Simulation summary

Crystal; Space group; Case; lab value; Theory; Remark; Result
Nb2O5; No. 59; -; -; r2SCAN; -; relative energy vs. the I4/mmm polymorph -157.0 meV atom⁻¹
Tl3Al; P4/mmm; -; -; PBEsol; -; calculated Eg 0.0 eV
IrCoNi2Si4; No. 6; lattice parameters set to IrPtNi2Si4 values; -; PBEsol; -; density of electronic states g(E) within roughly 0.2 eV on either side of the Fermi level 0.358 states/eV per atom
ordered Sc0.5In0.5N; No. 12; -; -; SevenNet-0 (machine-learned potential); -; K0 172 GPa
InAlPCl; No. 160; lattice parameters set to AuAlPCl values; -; r²SCAN+D3(BJ); -; density of electronic states g(E) within roughly 0.2 eV on either side of the Fermi level 0.098 states/eV per atom
LaV2BiO6; No. 155; -; -; PET-OMat-S (machine-learned potential); without LO-TO splitting; highest Γ-point phonon frequency 684 1/cm
rutile TiO2; No. 136; (100) in-plane biaxial strain of -1.5%; unstrained TiO2 (P42/mnm): volume = 10.41 Å³/atom (diffraction); GFN1-xTB (tight binding); -; atomic volume 9 Å3/atom
ordered GeS0.5Se0.25Te0.25; No. 119; under an applied pressure of 8 GPa; -; PBE; -; atomic volume 20 Å3/atom
ordered Sc0.5Al0.5N; No. 160; -; -; PBE; without LO-TO splitting; highest Γ-point phonon frequency 673 1/cm
RhNiAs; No. 129; -; -; PBE; -; density of electronic states g(E) within roughly 0.2 eV on either side of the Fermi level 0.193 states/eV per atom
PbSiGe2; No. 156; (11-20) in-plane biaxial strain of -1%; -; PBEsol; -; strain component in the direction normal to (11-20) 0.969 %
TaTi3O8; No. 21; -; -; PBE; -; atomic volume 12 Å3/atom
CsCdF2I; No. 47; -; -; PBE; -; heat of formation -1.9 eV/atom
Na2CdFeF7; No. 74; -; -; PBE+U; -; heat of formation -2.7 eV/atom
TaSnS4; No. 65; -; -; PBE; doubtful: it includes the strain energy of another functional's geometry; heat of formation -0.6 eV/atom
NbO2; No. 141; +3% uniaxial strain parallel to [001]; -; MACE-MPA-0 (machine-learned potential); -; "elastic strain energy 6.105 meV atom⁻¹; tension-positive uniaxial stress 5.263 GPa"